Relaxed structures from a DFT study of Ni on Sn's site in SnO2 (P42/mnm)

They can include metastable forms and reference structures, such as a clean host or a free molecule. Learned potentials proposed many of the starting structures, and made any amorphous part.

A periodic cell (NiO48Sn23, charge +1, net moment 1 μB), relaxed in DD-RSH-CAM with forces of up to 0.18 eV/Å left:
72
Lattice="9.5187 0 0 0 9.5187 0 0 0 9.6027" pbc="T T T"
O 8.624 0.898 1.54
O 0.898 8.623 1.54
O 3.818 0.921 1.586
Sn 7.158 2.362 1.588
O 0.923 3.819 1.587
O 5.681 3.839 1.599
O 3.84 5.68 1.599
O 8.598 5.7 1.585
Sn 2.363 7.157 1.587
O 5.699 8.597 1.586
Sn 2.445 2.445 1.662
Sn 7.078 7.078 1.663
Sn 0 0 3.16
O 6.228 1.448 3.189
O 1.473 1.473 3.182
O 3.315 3.314 3.24
O 8.071 3.291 3.19
Sn 4.762 4.761 3.209
Sn 9.517 4.76 3.202
O 1.45 6.227 3.19
O 6.207 6.206 3.239
O 8.048 8.048 3.184
O 3.292 8.069 3.19
Sn 4.76 9.517 3.202
O 3.841 0.922 4.8
O 8.611 0.91 4.801
Sn 2.358 2.357 4.8
Sn 7.149 2.371 4.799
O 0.923 3.84 4.8
O 5.686 3.831 4.8
O 3.832 5.685 4.8
O 8.599 5.679 4.8
Sn 2.372 7.148 4.801
Sn 7.162 7.161 4.8
O 0.911 8.61 4.799
O 5.68 8.598 4.8
Sn 0.001 -0.001 6.439
O 6.228 1.449 6.41
O 1.474 1.472 6.418
O 3.315 3.314 6.36
O 8.07 3.291 6.409
Sn -0.001 4.76 6.397
Sn 4.762 4.761 6.391
O 1.449 6.227 6.41
O 6.207 6.206 6.361
O 8.049 8.047 6.416
O 3.292 8.07 6.41
Sn 4.761 9.517 6.397
Sn 2.446 2.444 7.937
Sn 7.079 7.077 7.937
O 3.82 0.922 8.013
Sn 7.158 2.362 8.012
O 0.922 3.817 8.013
O 5.681 3.839 8.001
O 3.84 5.68 8.001
O 8.598 5.698 8.014
Sn 2.363 7.157 8.011
O 5.7 8.597 8.014
O 8.624 0.897 8.059
O 0.899 8.623 8.06
Ni 0.004 0.003 9.601
Sn 4.76 -0.001 9.601
O 1.45 1.449 9.601
O 6.209 1.458 9.602
O 3.291 3.29 9.601
O 8.06 3.311 9.601
Sn 0 4.759 9.601
Sn 4.759 4.758 9.601
O 1.459 6.207 9.601
O 6.231 6.23 9.601
O 3.312 8.06 9.601
O 8.062 8.061 9.601

A periodic cell (NiO48Sn23), relaxed in DD-RSH-CAM:
72
Lattice="9.5187 0 0 0 9.5187 0 0 0 9.6027" pbc="T T T"
Sn 0.001 4.76 -0.001
O 8.651 0.867 1.468
O 0.871 8.652 1.468
O 3.829 0.908 1.597
Sn 2.334 2.333 1.587
Sn 7.166 2.354 1.575
O 0.91 3.829 1.598
O 5.685 3.835 1.59
O 3.836 5.683 1.589
O 8.61 5.69 1.597
Sn 2.355 7.165 1.576
Sn 7.186 7.186 1.587
O 5.692 8.611 1.598
Sn 0.002 -0.001 3.154
Sn 4.761 0 3.195
O 6.252 1.44 3.184
O 1.452 1.453 3.208
O 3.292 3.29 3.183
O 8.081 3.267 3.185
Sn 0.001 4.76 3.194
Sn 4.76 4.76 3.189
O 6.229 6.229 3.183
O 1.44 6.251 3.185
O 3.27 8.079 3.184
O 8.068 8.067 3.208
O 3.857 0.93 4.8
O 8.609 0.91 4.8
Sn 2.389 2.388 4.8
Sn 7.152 2.367 4.801
O 5.685 3.835 4.8
O 0.931 3.857 4.8
O 3.835 5.684 4.8
O 8.589 5.662 4.799
Sn 7.132 7.13 4.799
Sn 2.368 7.152 4.799
O 0.912 8.609 4.8
O 5.664 8.589 4.801
Sn 0.001 0 6.446
Sn 4.76 0 6.405
O 6.251 1.44 6.415
O 1.452 1.452 6.392
O 3.292 3.29 6.416
O 8.081 3.268 6.415
Sn 0.001 4.76 6.405
Sn 4.76 4.759 6.411
O 6.229 6.229 6.416
O 1.44 6.251 6.415
O 3.27 8.079 6.415
O 8.068 8.065 6.392
O 3.828 0.908 8.002
Sn 2.334 2.333 8.012
Sn 7.165 2.354 8.024
O 0.91 3.829 8.002
O 5.685 3.836 8.01
O 3.836 5.684 8.009
O 8.611 5.689 8.002
Sn 2.355 7.165 8.023
Sn 7.187 7.185 8.013
O 5.692 8.611 8.002
O 8.65 0.867 8.13
O 0.87 8.652 8.132
Ni 0.001 0.001 9.601
Sn 4.761 0 9.601
O 1.364 1.365 9.601
O 6.199 1.472 9.601
O 3.259 3.257 9.601
O 8.049 3.32 9.601
Sn 4.761 4.759 9.601
O 1.472 6.2 9.601
O 6.261 6.262 9.601
O 3.321 8.046 9.601
O 8.156 8.153 9.602

A periodic cell (NiO48Sn23), relaxed in DD-RSH-CAM with forces of up to 0.11 eV/Å left:
72
Lattice="9.5187 0 0 0 9.5187 0 0 0 9.6027" pbc="T T T"
Sn 4.761 0 0
O 8.049 3.314 -0.001
Sn 4.76 4.76 -0.001
O 3.835 0.914 1.599
O 8.621 0.899 1.554
Sn 2.357 2.356 1.602
Sn 7.149 2.37 1.587
O 0.914 3.836 1.599
O 5.68 3.839 1.592
O 3.84 5.68 1.594
O 8.607 5.683 1.6
Sn 2.371 7.149 1.583
Sn 7.164 7.163 1.599
O 0.899 8.621 1.555
O 5.685 8.605 1.6
Sn 0.001 0 3.179
Sn 4.76 0 3.197
O 1.457 1.458 3.208
O 6.236 1.451 3.192
O 3.297 3.297 3.192
O 8.069 3.284 3.192
Sn 0.002 4.759 3.199
Sn 4.761 4.759 3.196
O 1.453 6.236 3.191
O 6.224 6.223 3.192
O 3.284 8.067 3.191
O 8.062 8.062 3.208
O 3.85 0.925 4.8
O 8.604 0.916 4.801
Sn 2.387 2.386 4.799
Sn 7.146 2.374 4.799
O 0.927 3.849 4.801
O 5.682 3.838 4.8
O 3.838 5.681 4.799
O 8.594 5.67 4.799
Sn 2.375 7.144 4.8
Sn 7.134 7.133 4.801
O 0.917 8.602 4.799
O 5.67 8.593 4.799
Sn 0.001 0 6.42
Sn 4.761 -0.001 6.402
O 1.459 1.456 6.392
O 6.236 1.451 6.408
O 3.297 3.296 6.407
O 8.068 3.284 6.408
Sn 0.001 4.76 6.402
Sn 4.76 4.76 6.404
O 1.452 6.235 6.408
O 6.223 6.223 6.408
O 3.285 8.067 6.409
O 8.063 8.062 6.392
O 3.837 0.913 8
O 8.622 0.899 8.045
Sn 2.357 2.356 7.999
Sn 7.15 2.37 8.014
O 0.914 3.834 8
O 5.679 3.84 8.007
O 3.84 5.679 8.006
O 8.606 5.683 8
Sn 2.371 7.149 8.015
Sn 7.164 7.164 7.999
O 0.899 8.621 8.045
O 5.685 8.606 8.001
Ni 0.001 0 9.601
O 1.427 1.426 9.601
O 6.206 1.471 9.601
O 3.275 3.274 9.601
Sn 0.001 4.759 9.6
O 1.471 6.204 9.601
O 6.245 6.243 9.601
O 3.315 8.049 9.6
O 8.094 8.093 9.601

A periodic cell (NiO48Sn23, charge -1, atomic moments summing to 1 μB), relaxed in r2SCAN:
72
Lattice="9.5187 0 0 0 9.5187 0 0 0 9.6027" pbc="T T T"
Ni 0.001 0 0.002
Sn 4.76 0 0.001
O 1.417 1.416 0.002
O 3.294 3.293 0.002
Sn 0.001 4.76 0.001
Sn 4.76 4.76 0.001
O 1.473 6.186 0.012
O 6.227 6.226 0.002
O 3.334 8.046 0.012
O 8.103 8.102 0.002
O 8.651 0.868 1.486
O 3.836 0.915 1.608
Sn 2.344 2.337 1.581
Sn 7.18 2.34 1.567
O 0.922 3.832 1.602
O 5.698 3.822 1.599
O 3.828 5.692 1.603
O 8.605 5.684 1.608
Sn 2.355 7.165 1.608
Sn 7.182 7.176 1.581
O 0.927 8.593 1.579
O 5.688 8.598 1.602
O 6.247 1.43 3.179
O 1.451 1.463 3.217
O 3.299 3.299 3.185
O 8.09 3.273 3.179
Sn 0.007 4.755 3.2
Sn 4.761 4.759 3.19
O 1.457 6.211 3.22
O 6.221 6.221 3.185
O 3.309 8.062 3.22
O 8.057 8.069 3.217
Sn 0.02 9.5 3.156
Sn 4.765 9.513 3.2
O 3.852 0.936 4.796
O 8.603 0.917 4.784
Sn 2.392 2.39 4.803
Sn 7.151 2.369 4.788
O 5.687 3.833 4.795
O 0.937 3.85 4.81
O 3.833 5.686 4.811
O 8.584 5.668 4.796
Sn 7.129 7.128 4.803
Sn 2.37 7.15 4.818
O 0.918 8.602 4.822
O 5.669 8.583 4.809
Sn 4.756 0.006 6.406
O 1.464 1.45 6.389
O 6.212 1.456 6.385
O 3.3 3.298 6.421
O 8.063 3.308 6.386
Sn 4.76 4.76 6.416
Sn 9.514 4.764 6.406
O 1.431 6.246 6.426
O 6.222 6.22 6.421
O 3.273 8.089 6.426
O 8.069 8.056 6.389
Sn 9.501 0.019 6.45
O 3.833 0.921 8.004
O 8.594 0.926 8.027
Sn 2.339 2.342 8.025
Sn 7.166 2.354 7.997
O 0.916 3.835 7.998
O 5.693 3.827 8.003
O 3.822 5.697 8.006
O 8.598 5.687 8.004
Sn 2.341 7.179 8.039
Sn 7.177 7.181 8.025
O 5.685 8.604 7.998
O 0.869 8.65 8.12
O 6.187 1.473 9.594
O 8.047 3.333 9.594
